Computed values

| Crystal | Space group | System | Theory | Remark | Result | measured |
|---|---|---|---|---|---|---|
| AlRh5Sc2B2 | P4/mbm | neutral Rh-on-Al antisite defect, simulation box of 40 atoms | r²SCAN | - | mean outward shift of the defect site's first shell of neighbours 0.016 Å; largest shift of a host atom 0.047 Å | - |
| CdSrRaSb2 | Cmc21 | - | HISS | - | mean electron effective mass 0.27 m_e | - |
| HfZr5GaBi2 | Amm2 | - | MS1 | - | formation energy -0.53 eV/atom | - |
| NbTaHf | I4mm | - | r²SCAN-L | - | density of states within about 0.2 eV of the Fermi level 1.367 states/eV per atom; mean Fermi velocity 3.668 10⁵ m/s | - |
| In4Se3S | - | two-dimensional crystal | r²SCAN | doubtful: the cell and its end members may not have kept one structure | energy of mixing from InSe and InS as such sheets 2.726 meV/atom | - |
| Sn2IrCd | Cmcm | - | PBEsol | - | density of states within about 0.4 eV of the Fermi level 0.331 states/eV per atom | - |
| Cr | Pm-3n | - | r²SCAN-L | - | density of states within about 0.4 eV of the Fermi level 0.820 states/eV per atom | - |
| Al3Ni3PtCo | Pm | - | r²SCAN | - | density of states within about 0.4 eV of the Fermi level 0.580 states/eV per atom | - |
| Hg4BeTe5 | Cm | - | PBEsol | - | shear modulus (Hill average) 16.74 GPa; Young's modulus (Hill average) 44.60 GPa; Poisson's ratio (Hill average) 0.332; longitudinal speed of sound in a polycrystal 2.955 km/s; transverse speed of sound in a polycrystal 1.481 km/s; elastic Debye temperature 156.5 K | - |
| BaIrGa2 | P63/mmc | (10-10) surface, 3.7 Å film | SG4 | doubtful | work function 3.06 eV | - |
| V7Ti6 | R-3m | neutral Ti-site vacancy (15-fold site), simulation box of 52 atoms | r²SCAN | - | mean outward shift of the defect site's first shell of neighbours 0.083 Å; largest shift of a host atom 0.141 Å | - |
| C3NH5Br | - | two-dimensional crystal | HSEsol | - | calculated widest gap near the Fermi level 4.977 eV; calculated gap between filled and empty levels 4.977 eV | - |
| Al7Zn2Y3 | C2/m | Zr on the Y site (16-fold site), substituted fraction x = 1/9 | PBEsol | - | density of states within about 0.4 eV of the Fermi level 0.384 states/eV per atom | - |
| VTa3NbC5 | R3m | - | optB88-vdW | doubtful: it includes the strain energy of another functional's geometry | formation energy -0.67 eV/atom | - |
| Sc2N | P63mc | (11-20) face, 4.8 Å thick layer | r²SCAN+D3(BJ) | - | work function 3.03 eV | - |
| Ta2ZrSi2 | P4/mbm | (101) face, 9.3 Å thick layer | r²SCAN | - | work function 3.79 eV | - |
| WN (tungsten mononitride) | Cmcm | - | PET-OMat-S (machine-learned potential) | - | volume 10.3 Å³/atom | WN (P-6m2): volume = 10.23 Å³/atom (diffraction) |
| CuI2Br | P21/m | (110) surface, 11.2 Å film | PBEsol+D3 | doubtful: a missing or small moment may come from starting with too little spin, or none | work function 6.08 eV | - |
| TaZn2 | P63/mmc | Ga substituting for Zn (6-fold site), 4.17% Ga | HSE06 | doubtful: the average over energy may be far from the value at the Fermi level itself, and can even change the other way | density of states within about 0.4 eV of the Fermi level 0.344 states/eV per atom | - |
| Ag6Pd2Pt | C2/m | (100) face, 4.2 Å thick layer | HSE06 | - | calculated band gap 0.00 eV | - |
| MoNb2Zr3N6 | P-6m2 | W on the Nb site, substituted fraction x = 1/8 | HSE06 | - | substitution energy 2.26 eV | - |
| PdCo3 | I4/mmm | - | LDA+SOC | - | density of states within about 0.2 eV of the Fermi level 1.162 states/eV per atom; largest spin moment on one atom 1.699 μB; largest orbital moment on one atom, in size 0.086 μB | - |
| Sr2CaSnTe4 | P2/m | Al substituting for Sn, 1 in 4 | vdW-DF | - | net spin moment of the cell 1 μB; largest spin moment on one atom 0.333 μB | - |
| Bi3NaO4Br2 | Amm2 | (110) face, 3.9 Å thick layer | HISS | - | calculated smallest direct gap 4.126 eV | - |
| Sn2Ca3Sr3Si | P-62c | - | vdW-DF-C09 | doubtful: it includes the strain energy of another functional's geometry | formation energy -0.70 eV/atom | - |
| InPd3 | P63/mmc | (0001) face, 11.3 Å thick layer | LDA | doubtful: it includes the strain energy of another functional's geometry | surface energy 1.67 J/m2 | - |
| HfAsP | P4/nmm | - | HISS | - | calculated band gap 0.00 eV | - |
| SnCdAg2S3Se | Cm | Co on the Ag site, substituted fraction x = 1/8 | SCAN0 | doubtful: the moment doesn't fit the electron count, so bands are partly filled on this k-mesh | calculated widest gap near the Fermi level 1.211 eV; calculated gap between filled and empty levels 0.000 eV; net spin moment of the cell 3 μB; largest spin moment on one atom 2.625 μB | - |
| GdVO4 | I41/amd | (100) surface, 7.2 Å film | PET-OMat-S (machine-learned potential) | - | surface energy 0.47 J/m2 | - |
| Co8Ti3LiSi4 | Pm-3m | - | PBEsol | - | calculated band gap 0.00 eV | - |
| La5Si2Te | Fmmm | neutral La-site vacancy (site 2 of 3), simulation box of 32 atoms | PBEsol | - | density of states within about 0.4 eV of the Fermi level 1.052 states/eV per atom | - |
| AlOCl (aluminum chloride oxide) | - | neutral O-site vacancy in a sheet, simulation box of 24 atoms | PBEsol | - | ionization energy 7.79 eV | - |